With r²SCAN, we obtain for Cu2S (Pn-3m) an elastic constant C44 of 1.83 GPa, a Poisson's ratio (Hill average) of 0.487 and a longitudinal speed of sound in a polycrystal of 4.067 km/s.
With SevenNet-0 (machine-learned potential), we obtain for Y6AlN7 (C2/m) a volume of 14.0 Å³ per atom.
With BLYP, we obtain for Na2VF6 (P-31m, no. 162) a magnetic moment of 0.11 μB per atom.
Calculations on In (Im-3m) with SCAN yield a density of states within about 0.2 eV of the Fermi level of 0.434 states/eV per atom and a mean Fermi velocity of 15.74 10⁵ m/s.
With GGA-PBE, we obtain for Sr2PbTi3O9 (P4/mmm) (at 4 GPa) an electron effective mass of 0.61 electron masses.
With GGA-PBE, we obtain for monoclinic CuF2 (-3% uniaxial strain along [001]) (remark: not the ground state; doubtful) a magnetic moment of 0.33 μB per atom.
With PET-MAD-S 1.6 (machine-learned potential), we obtain for ordered Sc0.5In0.5N (P4/mmm, no. 123) (-1% uniaxial strain along [100]) (remark: without LO-TO splitting) a highest zone-center phonon of 512 cm⁻¹.
With GGA-PBEsol, we obtain for Li2CdZnP2 (R3m) (-2% biaxial strain in the (0001) plane) a theoretical band gap of 1.01 eV.
Calculations on cubic perovskite SrTiO3 (-1% biaxial strain in the (111) plane) with HSE06 yield a theoretical band gap of 3.19 eV. As measured, unstrained SrTiO3 (perovskite, Pm-3m) has a band gap of 3.25 eV (ellipsometry).
Calculations on ordered Sn0.25Si0.25Ge0.5 (Pm, no. 6) (+1.5% biaxial strain in the (100) plane, other dimensions held) with r²SCAN yield a density of states within about 0.4 eV of the Fermi level of 0.047 states/eV per atom, an energy relative to the unstrained cell of 5.064 meV/atom and a mean in-plane stress, positive in tension of 2.298 GPa.
Calculations on PbAl2ZrO6 (R32, no. 155) with rev-vdW-DF2 yield an electron effective mass of 1.96 electron masses.
Calculations on macedonite (PbTiO3) (-0.8% uniaxial strain along [110]) with PET-OMat-S+D3(BJ) (machine-learned potential) yield a volume of 13.0 Å³ per atom. As measured, unstrained PbTiO3 (P4mm) has a volume of 12.62 Å³/atom (298 K, diffraction).
Calculations on PdCoOS (R3m, no. 160) (-2.4% uniaxial strain along [0001]) with PET-OMat-S (machine-learned potential) yield a volume of 13.1 Å³ per atom.
With GGA-PBE, we obtain for ScInBi2O6 (R3, no. 146) (+6.75% shear strain between [0001] and [11-20]) (remark: doubtful) an electron effective mass of 0.82 electron masses.
With LDA, we obtain for PtAu (P4/mmm, no. 123) a density of states within about 0.2 eV of the Fermi level of 0.798 states/eV per atom.
Calculations on wurtzite AlN (-1.2% uniaxial strain along [0001]) with GW (G0W0 from PBE) yield a theoretical smallest direct gap of 5.637 eV. In experiments on unstrained AlN (wurtzite, P63mc), the band gap is 5.9 eV (300 K).
With MACE-MPA-0 (machine-learned potential), we obtain for Al2HgSn (Cm) (remark: doubtful; without LO-TO splitting) a highest zone-center phonon of 261 cm⁻¹.
With r²SCAN, we obtain for a sheet of Ga4SeS3 (+1.6% uniaxial strain in its plane, at right angles to a shortest lattice vector) an energy relative to the unstrained cell of 1.639 meV/atom and a uniaxial stress, positive in tension of 1.262 N/m.
With LDA, we obtain for anatase TiO2 (I4_1/amd, no. 141) (remark: without LO-TO splitting) a highest zone-center phonon of 637 cm⁻¹. As measured, it has a highest zone-centre phonon of 639 cm⁻¹ (anatase, powder, Raman).
Calculations on RbO4I (I41/a) with MS2 (remark: doubtful: it includes the strain energy of another functional's geometry) yield a formation energy of -0.62 eV per atom.
Calculations on ScAlO3 (P3m1, no. 156) (at 10 GPa) with B3PW91 yield a theoretical band gap of 6.11 eV.
Calculations on PtAl (R-3m) with MEAM (force field) yield a volume of 14.7 Å³ per atom.
Calculations on ordered Sn0.5Si0.5O2 (C2, no. 5) with GGA-PBE yield a theoretical smallest direct gap of 2.470 eV.
With mBJ, we obtain for bixbyite In2O3 (remark: doubtful) a hole mass (harmonic mean over directions) of 6.830 m_e.